Simulation summary

According to MACE-MPA-0+D3(BJ) (machine-learned potential), AsS$_2$Sb$_3$Se$_4$ (#8) (remark: without LO-TO splitting) has a top optical phonon of 238 cm-1.
At the HISS level, RuB2 (Pmmn) (+1% biaxial strain in the (100) plane) (remark: without LO-TO splitting) shows a top optical phonon of 868 cm-1.
At the hybrid DFT (HSE06) level, In$_2$LaRh (#63) shows an energy of formation of -0.83 eV/atom.
At the M06-HF level, AlLi$_2$S$_3$SeY (#6) (on the lattice of Li2YScSeS3) shows a calculated band gap of 6.77 eV.
At the DFT (r2SCAN) level, SrZn$_5$ (#216) shows a lowest optical phonon at the zone centre (negative if imaginary) of 55.28 cm⁻¹.
At the HSE03 level, Co$_3$GaSc$_2$ (#166) (at 2.5 GPa) shows a volume of 13.6 Å³/atom.
At the DFT (PBEsol) level, CrAs$_2$ (chromium diarsenide) (#187) shows a volume of 16.6 Å³/atom.
At the r2SCAN0+SOC level, Br$_2$Cl$_2$Cs$_2$Zn (#139) shows a calculated smallest direct gap of 5.277 eV.
At the r2SCAN+D3(BJ) level, MoNbSi$_4$ (#12) shows a volume of 13.8 Å³/atom.
According to TASK, Ge$_3$Si$_2$Sn (#8) has a calculated band gap of 0.68 eV.
At the PBEsol+DMFT level, Cl$_2$CoF$_4$Sn (#2) shows a calculated band gap of 2.56 eV.
According to DFT (r2SCAN), rhombohedral lanthanum aluminium oxide (+2% uniaxial strain along [11-20]) has a calculated band gap of 4.15 eV. Experimentally, unstrained LaAlO3 (perovskite, R-3c) has a band gap of 5.6 eV.
At the DFT (PBEsol) level, ScAlN2 (P4/mmm) (+2.4% biaxial strain in the (001) plane, other dimensions held) shows a calculated smallest direct gap of 0.664 eV.
At the PET-OMAD-S (machine-learned potential) level, BiGa$_2$Sb (#115) shows a bulk modulus of 43 GPa.
According to hybrid DFT (HSE06), T′-lanthanum copper oxide (+1% biaxial strain in the (001) plane) has a density of states within about 0.2 eV of the Fermi level of 0.087 states/eV per atom.
According to DFT-LDA, CaTe (calcium monotelluride) (#194) (+1% uniaxial strain along [1-100]) has a volume of 30.4 Å³/atom. In experiments on unstrained CaTe (Fm-3m), the volume is 31.93 Å³/atom (diffraction).